Calculated properties

LDA run on NaBaP (space group P4/nmm) finished: calculated energy gap = 0.35 eV
MS-B86bl run on SrIn2O4 (space group C2) finished: V/N = 16.0 A^3/atom; vs observed: SrIn2O4 (Pnma): volume = 13.10 Å³/atom (diffraction)
r2SCAN+D3(BJ) run on ZrTiPd2Si2 (space group P-4m2) finished: calculated energy gap = 0.86 eV
PET-OMat-S (machine-learned potential) run on Cu2ZnSnSeTe3 (space group Cm), +2% biaxial strain in the (001) plane finished: E_strain = 3.959 meV atom⁻¹, ⟨σ∥⟩ (tension positive) = 1.091 GPa
HSE06 run on PtCoCuAl2 (space group Cm) finished: density of states within about 0.4 eV of the Fermi energy = 0.461 states/eV per atom
PBEsol run on In3Ga2B2P7 (space group R3m) finished: E_f = -0.02 eV atom⁻¹
r2SCAN+D3(BJ) run on AgAlTe2 (space group I-42d), -1.6% biaxial strain in the (110) plane finished: V/N = 29.7 A^3/atom; vs observed: unstrained AgAlTe2 (I-42d): volume = 29.31 Å³/atom (diffraction)
BEEF-vdW run on CuAgSn (space group P4/nmm) finished: lowest zone-center optical phonon frequency (negative if imaginary) = 50.69 cm⁻¹
r²SCAN run on SrMnRhP2 (space group I-4m2) (remark: without LO-TO splitting) finished: highest optical phonon frequency at Γ = 397 cm⁻¹
PET-OMAD-S (machine-learned potential) run on RuWO4 (space group I41md) (remark: doubtful: the cell and its end members may not have kept one structure) finished: RuO2–WO2 mixing energy (P42/mnm endmembers as reference) = -127.6 meV atom⁻¹
PBEsol run on TaAlCu4 (space group F-43m) finished: K0 = 175 GPa
rVV10 run on GeSe (space group I4/mmm), at 2 GPa finished: lowest zone-center optical phonon frequency (negative if imaginary) = -78.67 cm⁻¹